DFT results

potassium gallium bromide (KGaBr$_6$) (P1), under uniaxial strain of -2% in the [001] direction by LDA -> theoretical direct band gap 2.067 eV
BaVSbO$_6$ (P312) by DD-RSH-CAM -> theoretical direct band gap 4.462 eV, optical transition energy (median) 9.477 eV
thallium tantalum fluoride (TlTaF$_6$) (R$\bar{3}$m) by DD-r2SCANH -> theoretical direct band gap 9.709 eV, optical transition energy (median) 13.17 eV
Al$_2$TeS$_4$ (C2/m), strained +4.5% in shear between [010] and [100] by HSE06+D3 -> theoretical direct band gap 2.648 eV, direction-averaged hole mass m$_h$ (harmonic mean) 0.963 m₀, ΔE vs. the undeformed cell 0.467 meV atom⁻¹, shear stress τ 0.134 GPa
C6Br4O6Ru2 (C2/m), at 2 GPa by GW (G₀W₀@HSE06) -> theoretical direct band gap 4.964 eV
tin bromide (SnBr$_2$) (Pnma), under uniaxial strain of -1.5% in the [001] direction by rSCAN -> theoretical direct band gap 2.759 eV [experiment: unstrained SnBr2 (Pnma): band gap 3.4 eV]
AgCu2AsTe3S (Cm) by HSE06 (remark: doubtful) -> theoretical direct band gap 0.341 eV
lithium copper selenide (LiCuSe) (P6$_3$/mmc) by vdW-DF3-opt2 -> theoretical direct band gap 0.361 eV
sodium niobium oxide (NaNbO$_3$) (Pm$\bar{3}$m) by r²SCAN -> theoretical direct band gap 2.884 eV [experiment: NaNbO3 (Pbcm): smallest direct gap 4.45 eV (295 K, spectroscopic ellipsometry)]
calcium beryllium zinc sulfide (CaBeZn$_2$S$_4$) (I$\bar{4}$2m) by HSE06 -> theoretical direct band gap 3.496 eV, optical transition energy (median) 7.394 eV
GeSiO$_4$ (Fdd2), under uniaxial strain of +1.5% in the [001] direction by HSE06 -> theoretical direct band gap 6.393 eV
SO$_2$ (Aea2), under uniaxial strain of -0.8% in the [100] direction by B1WC -> theoretical direct band gap 4.998 eV, optical transition energy (median) 11.17 eV
cesium yttrium thallium selenide (CsY$_2$TlSe$_4$) (P$\bar{6}$m2) by DSH -> theoretical direct band gap 3.471 eV
Hg$_2$Mg$_5$S$_4$Se$_3$ (R3m) by mBJ -> theoretical direct band gap 1.102 eV
C$_6$H$_4$BrNO (P2$_1$), external pressure of 4 GPa by HSE06+D3 -> theoretical direct band gap 2.481 eV
yttrium indium telluride (Y$_3$InTe$_6$) (R3m) by BLYP -> theoretical direct band gap 0.946 eV
LiH$_2$I (P2$_1$/m), ε$_{biax}$ = +1.5% in the (001) plane by HSE06+D3(BJ) -> theoretical direct band gap 5.806 eV
In$_7$AlAs$_2$Sb$_6$ (Pm) by HSE06 -> theoretical direct band gap 0.220 eV
Ca$_4$Mg$_2$As$_2$BiSb (Cm), +1% strain along the [001] axis, no transverse cell relaxation by HSE06 -> theoretical direct band gap 1.611 eV
strontium tin hydride (Sr$_3$SnH$_2$) (Cmcm) by ωB97X -> theoretical direct band gap 4.070 eV
In$_3$AlP$_3$As (Cm), ε$_{biax}$ = +1.2% in the (010) plane by r2SCAN+D3(BJ) -> theoretical direct band gap 1.192 eV
PbZnS$_2$O$_8$ (P$\bar{3}$), in the unit cell of BaZnS$_2$O$_8$ by HSE06 -> theoretical direct band gap 5.979 eV, direction-averaged hole mass m$_h$ (harmonic mean) 2.119 m₀
Sn3Ge3Se5Te (P4mm), +1.6% biaxial strain in the (001) plane by r2SCANh -> theoretical direct band gap 0.806 eV
FrKLuAgCl$_6$ (F$\bar{4}$3m) by RS-DDH -> theoretical direct band gap 6.782 eV, optical transition energy (median) 12.31 eV
barium strontium iodide (Ba$_2$SrI$_6$) (P$\bar{6}$2m), under uniaxial strain of -0.8% in the [11$\bar{2}$0] direction by DD-RSH-CAM -> theoretical direct band gap 4.486 eV
HgZn$_4$S$_3$Se$_2$ (Imm2), ε$_{biax}$ = +2.4% in the (100) plane by r²SCAN -> theoretical direct band gap 1.142 eV
In2AlPAs2 (Pm), +1% uniaxial strain along [001] by HSE06 -> theoretical direct band gap 1.016 eV
CaPbTl$_2$Se$_2$Cl$_2$ (R3m) by mTASK -> theoretical direct band gap 2.997 eV
C$_{23}$H$_{25}$NO$_4$ (P$\bar{1}$) by OFR2 -> theoretical direct band gap 1.871 eV
TiPt$_2$Se$_4$Te$_2$ (Cm), in the unit cell of ZrPt$_2$Se$_4$Te$_2$ by HSE06+D3(BJ) -> theoretical direct band gap 0.715 eV
hafnium zirconium selenide (HfZr$_3$Se$_{12}$) (Cm), under uniaxial strain of +3% in the [010] direction by rVV10 -> theoretical direct band gap 0.578 eV
MgCd2Cl6 (C2/m) by evGW0@r2SCAN -> theoretical direct band gap 6.576 eV